DFT results

According to HSE06, Ca2AgGa [P4/mmm] has a volume of 25.4 Å³ per atom.
According to r²SCAN, CoBiS [Pmn21] has a density of states within about 0.2 eV of the Fermi level of 0.284 states/eV per atom.
According to MACE-MPA-0 (machine-learned potential), YNi4Ge [Cmmm] has a shear modulus (Hill average) of 68.43 GPa, a Young's modulus (Hill average) of 178.0 GPa, a Poisson's ratio (Hill average) of 0.301, a longitudinal speed of sound in a polycrystal of 5.562 km/s, a transverse speed of sound in a polycrystal of 2.969 km/s and an elastic Debye temperature of 408.4 K.
According to r2SCAN+rVV10, orthorhombic mercury(II) oxide (applied [100]–[001] shear of +3.38%) (remark: doubtful: the k-points may have missed a band edge, or a crossing of bands) has a computed smallest direct gap of 1.967 eV.
According to GGA-PBEsol, potassium uranate [I4/mmm] has a lowest optical phonon at the zone centre (negative if imaginary) of 92.00 cm⁻¹, a mean electronic relative permittivity of 3.847, a long-wavelength refractive index (mean over directions) of 1.961 and a birefringence (extraordinary less ordinary index) of -0.277.
At the r²SCAN level, CaYS2 [P4/mmm] shows a density of states within about 0.2 eV of the Fermi level of 0.268 states/eV per atom, a mean Fermi velocity of 8.384 10⁵ m/s, a Drude plasma energy (mean over directions) of 4.982 eV, a Drude plasma energy (in the basal plane) of 5.092 eV, a Drude plasma energy (along c) of 4.755 eV and a resistivity times mean free path, ρλ (mean over directions) of 17.41 10⁻¹⁶ Ω m².
At the GGA-PBEsol level, Ga3P2Sb [I-4m2] (P = 1.5 GPa) shows a lowest optical phonon at the zone centre (negative if imaginary) of 58.18 cm⁻¹, a mean lattice thermal conductivity at 300 K of 22.80 W/(m K), a lattice thermal conductivity across the c axis at 300 K of 26.24 W/(m K) and a mean lattice thermal conductivity at 300 K with a single isotope of each element of 23.66 W/(m K).
According to MACE-MPA-0 (machine-learned potential), zincblende magnesium telluride (+1.2% uniaxial strain parallel to [110]) has a volume of 34.3 Å³ per atom. Experiment gives unstrained MgTe (P63mc) a volume of 33.00 Å³/atom (diffraction).
At the TM level, Sr2Ag2PAs [P-6m2] (at 3 GPa) shows a computed band gap of 0.21 eV.
At the r²SCAN level, CoPtSi4 [P4/mmm] shows a bulk modulus of 180 GPa.
At the PET-OMat-S (machine-learned potential) level, Co4Ga3Ge [P4/mmm] shows a bulk modulus of 162 GPa.
At the GGA-PBEsol level, SC16 gallium arsenide shows an energy of formation of -0.19 eV per atom. Measurements on GaAs (F-43m) find a formation enthalpy of -17.7 kcal/mol (298 K).
According to LDA, zincblende boron phosphide [F-43m] has a volume of 11.3 Å³ per atom. Experiment gives it a volume of 11.77 Å³/atom (diffraction).
According to MS-B86bl, CaPtPb2O6 [Cmmm] (+3% uniaxial strain along [100]) (remark: doubtful: the average over energy may be far from the value at the Fermi level itself, and can even change the other way) has a density of states within about 0.2 eV of the Fermi level of 0.298 states/eV per atom.
At the r²SCAN level, TiRh2Ge2 [Fmmm] shows a density of 8.342 g/cm³, a mean distance to the nearest neighbour of 2.510 Å and a mean distance from Ti to its 16 nearest neighbours of 3.126 Å.
According to r²SCAN, Pd3Ag3Sn2 [P-6m2] has a volume of 17.2 Å³ per atom.
According to optB86b-vdW, PtRhCu2 [Cmmm] (remark: doubtful: it includes the strain energy of another functional's geometry) has an energy of formation of 0.03 eV per atom.
According to SevenNet-l3i5 (machine-learned potential), La2SbO2 [I4/mmm] (remark: without LO-TO splitting) has a top optical phonon of 419 cm⁻¹.
According to EAM (force field), ordered Mo0.5W1.5Ta [P-3m1] has a volume of 16.4 Å³ per atom.
At the r²SCAN level, ScCuHfS4 [Imma] shows a volume of 20.0 Å³ per atom.
According to HISS, SnTaAsO6 [P312] (remark: without LO-TO splitting) has a top optical phonon of 824 cm⁻¹.
According to HSE06, cubic calcium metagermanate perovskite has a volume of 10.4 Å³ per atom. As measured, CaGeO3 (Pnma) has a volume of 10.32 Å³/atom (diffraction).
At the B1WC level, AgH4MoNSe4 [I-4] shows a computed band gap of 1.74 eV.
At the r2SCAN+D3(BJ) level, Nb3TeSe8 [C2/m] shows a computed band gap of 0.00 eV.
At the HSE06 level, LiVTe2 [P63/mmc] (-1% equibiaxial strain in (0001)) (remark: without LO-TO splitting) shows a top optical phonon of 351 cm⁻¹.
According to rigid-ion Morse (force field), zinc metasilicate [R3c] (remark: without LO-TO splitting) has a top optical phonon of 936 cm⁻¹.
At the r²SCAN level, La2PdPt [Amm2] shows a density of states within about 0.2 eV of the Fermi level of 0.744 states/eV per atom, a mean Fermi velocity of 5.139 10⁵ m/s, a Drude plasma energy (mean over directions) of 4.952 eV and a resistivity times mean free path, ρλ (mean over directions) of 11.94 10⁻¹⁶ Ω m².
According to r²SCAN, Cs2AgF3 [Immm] has a lowest optical phonon at the zone centre (negative if imaginary) of -96.91 cm⁻¹, a mean electronic relative permittivity of 2.612 and a long-wavelength refractive index (mean over directions) of 1.616.
According to PET-OMat-S (machine-learned potential), ordered CuIn0.5Al0.5Se2 [I-4] has a volume of 23.7 Å³ per atom.
According to r²SCAN, MgW4AlC2 [P-6m2] has a resistivity from phonons at 300 K (in the basal plane) of 28.33 μΩ cm, a resistivity from phonons at 300 K (along c) of 89.40 μΩ cm, an electron-phonon coupling constant λ of 0.743 and an electrons' mean free path at 300 K of 3.287 nm.
At the r²SCAN level, Ti4MoCo5 [P4/mmm] shows a net moment of 0.50 μB per atom.
According to optPBE-vdW, infinite-layer SrCuO2 (-1.6% equibiaxial strain in (001)) has a computed band gap of 0.00 eV. Experimentally, unstrained SrCuO2 (Cmcm) has a band gap of 1.42 eV (single crystal, 300 K, polarized absorption).